First-principles data

CsO [Cmce], +2.25% uniaxial strain along [010]; r2SCAN; atomic volume 26.5 A^3/atom [measured: unstrained CsO (Immm): volume = 26.11 Å³/atom (diffraction)]
CaSc2Ru [P4/mmm]; r2SCAN; atomic volume 24.1 A^3/atom
Ga5P2Sb3 [Imm2]; PET-MAD-S 1.6 (machine-learned potential); atomic volume 25.1 A^3/atom
LaAgIn5 [P4/mmm]; r2SCAN+SOC; atomic volume 25.8 A^3/atom
BeZn2STe2 [P63mc], -1.5% biaxial strain in the (11-20) plane; PBEsol; atomic volume 22.6 A^3/atom
ZrSn2SSe5 [P3m1]; rVV10; atomic volume 26.3 A^3/atom
tetragonal LaC2 [I4/mmm]; SevenNet-0 (machine-learned potential); atomic volume 17.1 A^3/atom [measured: volume = 16.95 Å³/atom (diffraction)]
Be2SnGeAs4 [I-4], -1% biaxial strain in the (001) plane; PBEsol; atomic volume 20.5 A^3/atom
Sr4CoAu [P4/mmm]; r2SCAN (remark: doubtful); atomic volume 37.8 A^3/atom
IrCd2 [Fm-3m]; HSE06; atomic volume 21.4 A^3/atom
LiNO2 [Imm2]; GAM; atomic volume 10.8 A^3/atom
MgBeSe2 [P-4m2]; r2SCAN; atomic volume 21.5 A^3/atom